Calculated properties

- Mo2Ru4CuAl (space group R-3m): r2SCAN+SOC V/N 13.9 A^3/atom
- Ti3WAl2 intermetallic (space group P4/mmm): vdW-DF-C09 V/N 16.0 A^3/atom
- wurtzite InAs (space group P63mc): PET-MAD-S 1.6 (machine-learned potential) V/N 28.4 A^3/atom; vs expt.: InAs (F-43m): volume 27.79 Å³/atom (diffraction)
- Mg2Y2LuIn (space group P-3m1), -1.5% biaxial strain in the (0001) plane: rev-vdW-DF2 V/N 25.4 A^3/atom
- AgCuIn intermetallic (space group I4mm): optB88-vdW V/N 17.5 A^3/atom
- PdNiSn4 (space group P4/mmm), at 2 GPa: r2SCAN+rVV10 V/N 20.7 A^3/atom
- barium calcium zinc germanide BaCaZn2Ge2 (space group P-3m1): AM05 V/N 23.7 A^3/atom
- In2Ga2S2TeSe (space group Pm): LDA V/N 23.4 A^3/atom
- TiRh intermetallic (space group P2/m): PET-OMat-S (machine-learned potential) V/N 15.0 A^3/atom; vs expt.: TiRh (P4/mmm): volume 14.95 Å³/atom (diffraction)
- Mn2CoGa intermetallic (space group F-43m): HSE06 (remark: doubtful) V/N 14.8 A^3/atom
- rubidium sodium arsenide Rb3Na3As2 (space group R-3m): OFR2 V/N 36.2 A^3/atom
- TaWMo4 intermetallic (space group Cmmm), (010) in-plane biaxial strain of -3%: r2SCAN+SOC V/N 15.4 A^3/atom
- SbRh3 (space group Pm-3m), (001) in-plane biaxial strain of -1.2%: HSE06 V/N 14.7 A^3/atom
- zinc telluride (space group P6422): PBEsol V/N 25.1 A^3/atom; vs expt.: ZnTe (F-43m): volume 28.08 Å³/atom (diffraction)
- TiSi5C6 (space group P3m1): PBEsol V/N 10.8 A^3/atom
- TaAg2Ga3 intermetallic (space group P4mm): MACE-MPA-0 (machine-learned potential) V/N 17.3 A^3/atom